Computed values

Cs2Rb2ZnBi2 in R-3m by r2SCAN (remark: doubtful) -> harmonic mean of the directional hole effective masses 1.289 m_e
BaLaAu2Zn2 in P-3m1 by LAK (remark: doubtful: it includes the strain energy of another functional's geometry) -> formation energy per atom -0.65 eV per atom
CrSeI in P21/m, sheet, 1 layer by r2SCAN+rVV10 -> average nearest-neighbour interatomic distance 2.580 Å, out-of-plane distance between the outermost atoms 3.269 Å, unit-cell parameter a 3.761 Å, unit cell dimension b 6.595 Å
TiNi3 in I4/mmm by PBEsol -> computed energy gap 0.00 eV
rubidium calcium fluoride in P4/mbm by LAK -> computed largest energy gap near the Fermi level 7.292 eV, computed highest occupied to lowest unoccupied eigenvalue gap 7.292 eV; vs observed: RbCaF3 (Pm-3m): band gap 10.9 eV
SrZnGa2 in Cmcm by r2SCAN -> mean atomic volume 21.2 Å3/atom
(100)-oriented Mg3ZnO4 surface in P4/nmm, 6.0-Å-thick slab by HSE06 -> average nearest-neighbour interatomic distance 1.994 Å, film thickness (nucleus to nucleus) 4.588 Å, shortest interatomic distance d_min 1.962 Å
(110)-oriented Fe4CoPt2Ni surface in P4mm, 3.8-Å-thick slab by PBEsol -> surface formation energy 2.50 J m-2
cubic tin telluride, Pt substitutional on Sn (PtSn), 1/16 substitution by SevenNet-l3i5 (machine-learned potential) -> energy of substitution 1.06 eV
RaSb2O6 in P-31m, Sn substitutional on Sb (SnSb), 1/12 substitution by LMBJ -> total magnetization of the cell 1 Bohr magnetons, maximum spin magnetic moment on a single atom 0.164 Bohr magnetons
CuGa2Te4 in P-42m by r2SCAN -> unit-cell parameter a 5.768 Å, lattice constant c 6.209 Å, density 5.735 g/cm3, average nearest-neighbour interatomic distance 2.591 Å, average distance from Ga to its 4 nearest neighbors 2.630 Å
Na4Ca2Ge2ICl11 in P1, far configuration by HSE06 -> unit-cell parameter a 10.21 Å, unit cell dimension b 10.22 Å, lattice constant c 10.46 Å, closest separation of the I atom pair 5.790 Å
IrRh3Cu3 in P63/m, (0001) surface, 6.5 Å film by r2SCAN -> E_vac − E_F 5.10 eV
(110)-oriented Y2NiIn surface in P4/mmm, 9.6-Å-thick slab by r2SCAN -> surface formation energy 0.97 J m-2
V16SiC4 in C2/m by BLYP -> electronic density of states near the Fermi level (within about 0.4 eV) 0.815 states/eV per atom
Ca5Mg4Y in P4/mmm, neutral Y vacancy, 40-atom cell, from the pure elements by mBEEF (remark: doubtful: it includes the strain energy of another functional's geometry) -> defect formation energy 0.85 eV
Ti3AgS6 in P-31c, neutral Ti self-interstitial (Ti_i), 40-atom supercell, referenced to the pure elements by SevenNet-l3i5 (machine-learned potential) -> defect formation energy -1.57 eV
Mo3Cu4Al4 in Cm, neutral Al vacancy defect (VAl) (site 1 of 4), calculated in a cell of 33 atoms by SG4 -> electronic density of states near the Fermi level (within about 0.4 eV) 0.575 states/eV per atom
V3C in Cmcm, (010) surface, 12.6 Å film by optPBE-vdW -> electronic density of states near the Fermi level (within about 0.2 eV) 0.866 states/eV per atom
(100)-oriented WRh3 surface in I4/mmm, 5.7-Å-thick slab by r2SCAN -> average nearest-neighbour interatomic distance 2.587 Å, film thickness (nucleus to nucleus) 3.945 Å, shortest interatomic distance d_min 2.524 Å
TiVNi2Si4 in I4/mmm by r2SCAN -> formation energy per atom -0.39 eV per atom
barium stannate in R-3 by r2SCAN+D3(BJ) -> formation energy per atom -2.41 eV per atom
Zr4Cu3AuAlGa3 in R3m by r2SCAN -> aggregate shear-wave velocity V_S 2.900 km s⁻¹, elastic Debye temperature θ_D 364.1 K
FrOsF6 in R-3, (11-20) surface, 12.1 Å film by HSEsol -> ionization energy 8.59 eV
(110)-oriented zinc bromide surface in I-42d, 10.2-Å-thick slab by r2SCAN -> surface formation energy 0.24 J m-2
CsLiMnTe2 in I-4m2 by sX-LDA (remark: not the ground state) -> computed largest energy gap near the Fermi level 2.359 eV, computed highest occupied to lowest unoccupied eigenvalue gap 2.359 eV, maximum spin magnetic moment on a single atom 4.705 Bohr magnetons
TaNbAs2 in Pc by r2SCAN -> bulk modulus B_0 179 GPa
Ca2MnSbO6 in C2/m by HSE06 (remark: not the ground state) -> computed largest energy gap near the Fermi level 2.381 eV, computed highest occupied to lowest unoccupied eigenvalue gap 2.381 eV, maximum spin magnetic moment on a single atom 3.494 Bohr magnetons
Ba2SiSe3S in P2_1 by MACE-MPA-0 (machine-learned potential) -> formation energy per atom -1.52 eV per atom
InGa2N2As in P3m1 by SevenNet-l3i5 (machine-learned potential) -> bulk modulus B_0 91 GPa
La3ZnAlS7 in P63, Lu substituting for La, 1 in 12 by PBEsol -> energy of substitution 0.95 eV
LaMoN3 in P2_1/m by PBEsol -> formation energy per atom -1.00 eV per atom